r²SCAN run on Ba6Ni5O15 [R32], at 3 GPa finished: cell volume per atom = 13.6 Å^3/atom
WC run on KFeF6 [R-3, rhombohedral] (remark: doubtful) finished: average electron effective mass = 5.58 m_e
HSE run on ScCrFe2C [P4/mmm, tetragonal] (remark: doubtful: it includes the strain energy of another functional's geometry) finished: formation energy per atom = 0.21 eV per atom
rev-vdW-DF2 run on Ni2Ag3 [I4/mmm, tetragonal] finished: calculated energy band gap = 0.00 eV
r²SCAN run on TiAl2 [I41/amd], +1% biaxial strain in the (001) plane finished: a = 3.987 Å, c = 24.03 Å, theoretical density = 3.541 g/cc, mean nearest-neighbour distance = 2.732 Å, minimum distance from Ti to its nearest neighbors = 2.735 Å, distance from Ti to its farthest first-shell neighbor = 3.013 Å; vs expt.: unstrained TiAl2 (I41/amd): a = 3.971, c = 24.313 Å (powder, X-ray diffraction), density 3.512 g/cm³ (X-ray density)
HSE run on SnF2 (stannous fluoride) [P4/nmm, tetragonal] finished: calculated minimum direct band gap = 4.072 eV
TASK run on UO2H2 [R-3m] (remark: doubtful) finished: direction-averaged hole mass mh (harmonic mean) = 0.774 m_e
r²SCAN run on K2CaTiSe4 [P-1, triclinic], atomic ordering with P2/m symmetry finished: a = 4.005 Å, unit-cell edge length b = 7.125 Å, c = 7.862 Å, theoretical density = 3.723 g/cc, mean nearest-neighbour distance = 2.815 Å
HSE06+D3(BJ) run on C6H4ClN3 [P-1] finished: calculated energy band gap = 3.72 eV
r²SCAN run on ordered Sr1.5Ca1.5Si5 [C2, monoclinic] finished: N(E) within ~0.4 eV of EF = 0.339 states/eV per atom
GGA-PBEsol run on CuAgSb2Se4 [Pmn21, orthorhombic] finished: average electron effective mass = 0.55 m_e
MACE-MPA-0 (machine-learned potential) run on Pd2AuCoSn4 [P-3m1] finished: isotropic shear modulus μ (Hill approximation) = 28.72 GPa, VRH Young's modulus = 77.91 GPa, C11 = 116.0 GPa, C12 = 83.04 GPa, C13 = 67.69 GPa, C33 = 146.4 GPa